Computed values

When the point defect Br_{S} in Mo2SSe2Te (space group P3m1) (site fraction 1/4) is calculated with PBE+D3(BJ), the unit-cell edge length a is 3.303 Å, the c-axis lattice parameter is 12.89 Å, the avg. dopant–NN distance (3 neighbors) is 2.601 Å and the relative change in volume per atom is 1.132 %. We ran GGA-PBEsol on the point defect N_{O} (site 3 of 3) in Ta2O5 (space group Cmmm) (+0.8% equibiaxial strain parallel to (001), N doping level 10%) and found that its unit-cell edge length a is 3.870 Å, its unit cell dimension b is 13.11 Å, its c-axis lattice parameter is 3.870 Å, its avg. dopant–NN distance (2 neighbors) is 1.938 Å and its relative change in volume per atom is 0.350 %. We ran GGA-PBE on a (110)-oriented slab of NaLaO2 (around 8 Å in thickness) and found that its unit-cell edge length a is 6.812 Å, its unit cell dimension b is 11.53 Å, its ⟨dNN⟩ is 2.298 Å and its thickness d from the bottommost to the topmost atom is 6.579 Å. We ran r²SCAN on a freestanding sheet of GaTe and found that its unit-cell edge length a is 4.085 Å, its unit cell dimension b is 10.04 Å, its ⟨dNN⟩ is 2.552 Å, its thickness d from the bottommost to the topmost atom is 3.548 Å and its mean bond length at the Ga site for 4-fold coordination is 2.626 Å. We ran r²SCAN on HfTa2C3 (space group I4/mmm) and found that its unit-cell edge length a is 3.196 Å, its c-axis lattice parameter is 13.53 Å, its ρ is 13.85 g cm⁻³, its ⟨dNN⟩ is 2.239 Å and its separation of the closest pair of atoms is 2.230 Å. When Al substituting for Si (site 8 of 8) in HfTi7Si8 (space group Pm) (12.5% Al) is calculated with r²SCAN, the unit-cell edge length a is 8.294 Å, the unit cell dimension b is 3.660 Å, the c-axis lattice parameter is 8.340 Å, the avg. dopant–NN distance (9 neighbors) is 2.642 Å and the relative change in volume per atom is 1.660 %. We ran r²SCAN on the point defect Sb_{Te} (next to 3 Hg and 1 Zn) in Cd2HgZnTe4 (space group P3m1) (site fraction 1/16) and found that its unit-cell edge length a is 4.532 Å, its c-axis lattice parameter is 15.07 Å, its avg. dopant–NN distance (4 neighbors) is 2.695 Å and its relative change in volume per atom is -0.414 %. We ran r²SCAN on P substituting for C (site 1 of 2) in TaC (space group P63mc) (1 in 16) and found that its unit-cell edge length a is 3.453 Å, its c-axis lattice parameter is 11.11 Å, its avg. dopant–NN distance (4 neighbors) is 2.388 Å and its relative change in volume per atom is 2.786 %. Experimentally, Cs4Au6S5 (P31m) has a = 10.243 Å (single crystal, single-crystal X-ray diffraction). When Cs4Au6S5 (space group P31m) is calculated with r²SCAN, the unit-cell edge length a is 10.39 Å and the c-axis lattice parameter is 5.366 Å. We ran r²SCAN on the point defect Sb_{Cr} in Sr2CrHfO6 (space group Fm-3m) (site fraction 1/4) and found that its unit-cell edge length a is 7.978 Å, its avg. dopant–NN distance (6 neighbors) is 1.945 Å and its relative change in volume per atom is 2.338 %. We ran GGA-PBEsol on W substituting for Ta in ferroelectric LiTaO3 (space group R3c) (1 in 8) and found that its unit-cell edge length a is 5.148 Å, its c-axis lattice parameter is 13.75 Å, its avg. dopant–NN distance (6 neighbors) is 1.947 Å and its relative change in volume per atom is -0.065 %. We ran GGA-PBE on InGa5N6 (space group R3) and found that its unit-cell edge length a is 5.682 Å and its c-axis lattice parameter is 15.99 Å. We ran GGA-PBEsol on the point defect B_{C} (next to 1 Nb, 3 Ta and 2 Ti) in TiTa2NbC4 (space group P2/m) (6.25% B doping) and found that its unit-cell edge length a is 5.413 Å, its unit cell dimension b is 3.124 Å, its c-axis lattice parameter is 5.420 Å, its avg. dopant–NN distance (6 neighbors) is 2.233 Å and its relative change in volume per atom is 0.533 %. Experiment gives GeSb2Te4 (R-3m) a = 4.24, c = 41.125 Å (stable, layered). When hexagonal GeSb2Te4 is calculated with GGA-PBE, the unit-cell edge length a is 4.324 Å and the c-axis lattice parameter is 39.44 Å. When the point defect In_{Si} (site 3 of 4) in IrPt2PdSi4 (space group Pm) (site fraction 1/16) is calculated with GGA-PBEsol, the unit-cell edge length a is 5.511 Å, the unit cell dimension b is 3.559 Å, the c-axis lattice parameter is 6.043 Å, the avg. dopant–NN distance (8 neighbors) is 2.714 Å and the relative change in volume per atom is 1.710 %. We ran GGA-PBEsol on Al substituting for Zn in CdZnAsI (space group R3m) (1 in 7) and found that its unit-cell edge length a is 4.448 Å, its average nearest-neighbor distance at the doped site is 2.379 Å and its relative change in volume per atom is 0.726 %. We ran GGA-PBEsol on ordered Hf0.5Zr0.5O2 (space group P21) and found that its unit-cell edge length a is 5.103 Å, its unit cell dimension b is 5.187 Å, its c-axis lattice parameter is 5.269 Å and its lattice angle β of the conventional cell is 99.58 degrees. When Na substituting for Sr in PbSrTi2O6 (space group P4mm) (1 in 4) is calculated with GGA-PBE, the unit-cell edge length a is 3.814 Å, the c-axis lattice parameter is 9.312 Å, the avg. dopant–NN distance (12 neighbors) is 2.892 Å and the relative change in volume per atom is 7.304 %. As measured, MoNiP (P-62m) has a = 5.858, c = 3.668 Å (Fe2P type, 298 K, powder X-ray diffraction). When MoNiP (space group P-62m) is calculated with GGA-PBE, the unit-cell edge length a is 5.857 Å and the c-axis lattice parameter is 3.747 Å. When a freestanding sheet of SnCdO2 is calculated with GGA-PBEsol, the unit-cell edge length a is 4.089 Å, the ⟨dNN⟩ is 2.193 Å, the thickness d from the bottommost to the topmost atom is 1.725 Å and the mean bond length at the Cd site for 4-fold coordination is 2.164 Å. We ran PBE+D3(BJ) on SnPtS2Se2 (space group P2/m) and found that its unit-cell edge length a is 5.424 Å, its unit cell dimension b is 3.734 Å and its c-axis lattice parameter is 6.403 Å. When Al substituting for Zn (site 2 of 2) in Zn2GeSiN4 (space group Pc) (25% Al) is calculated with GGA-PBEsol, the unit-cell edge length a is 5.148 Å, the unit cell dimension b is 5.394 Å, the c-axis lattice parameter is 8.136 Å, the avg. dopant–NN distance (4 neighbors) is 1.926 Å and the relative change in volume per atom is 1.108 %. When MgCd2C3N6 (space group C2/m) is calculated with r²SCAN, the unit-cell edge length a is 5.984 Å, the unit cell dimension b is 10.36 Å, the c-axis lattice parameter is 5.201 Å, the ρ is 4.110 g cm⁻³, the ⟨dNN⟩ is 1.501 Å and the lattice angle β of the conventional cell is 112.3 degrees. When Hg (space group P6/mmm) is calculated with GGA-PBEsol (remark: doubtful), the unit-cell edge length a is 5.281 Å and the c-axis lattice parameter is 3.025 Å. We ran r²SCAN on Pt4GeSi3 (space group Pm) and found that its unit-cell edge length a is 5.667 Å, its unit cell dimension b is 3.623 Å and its c-axis lattice parameter is 6.012 Å. We ran GGA-PBEsol on LiYCu4 (space group F-43m) and found that its unit-cell edge length a is 7.049 Å. We ran r²SCAN on Zr substituting for Y in C15 YIr2 (space group Fd-3m) (25% Zr) and found that its unit-cell edge length a is 7.509 Å, its avg. dopant–NN distance (16 neighbors) is 3.127 Å and its relative change in volume per atom is -1.535 %. When the point defect O_{N} in HfZrCN (space group R3m) (25% O doping) is calculated with r²SCAN, the unit-cell edge length a is 3.259 Å, the c-axis lattice parameter is 16.04 Å, the avg. dopant–NN distance (6 neighbors) is 2.364 Å and the relative change in volume per atom is 0.100 %. We ran GGA-PBEsol on Ga2AlPSb2 (space group P3m1) and found that its unit-cell edge length a is 4.179 Å, its c-axis lattice parameter is 10.29 Å, its ρ is 4.707 g cm⁻³, its ⟨dNN⟩ is 2.504 Å and its separation of the closest pair of atoms is 2.352 Å. When TaWS3Se (space group P3m1) is calculated with PBE+D3(BJ), the unit-cell edge length a is 3.260 Å and the c-axis lattice parameter is 12.17 Å. Experimentally, W (Im-3m) has a = 3.16 Å (powder, Debye-Scherrer X-ray diffraction) and a density of 19.3 g/cm³ (bulk). When bcc W is calculated with GGA-PBEsol, the unit-cell edge length a is 3.157 Å, the ρ is 19.40 g cm⁻³, the ⟨dNN⟩ is 2.734 Å and the separation of the closest pair of atoms is 2.734 Å. We ran GGA-PBEsol on ordered CdSe0.5Te0.5 (space group P3m1) and found that its unit-cell edge length a is 4.433 Å, its c-axis lattice parameter is 7.256 Å, its ρ is 5.800 g cm⁻³, its ⟨dNN⟩ is 2.675 Å and its separation of the closest pair of atoms is 2.630 Å.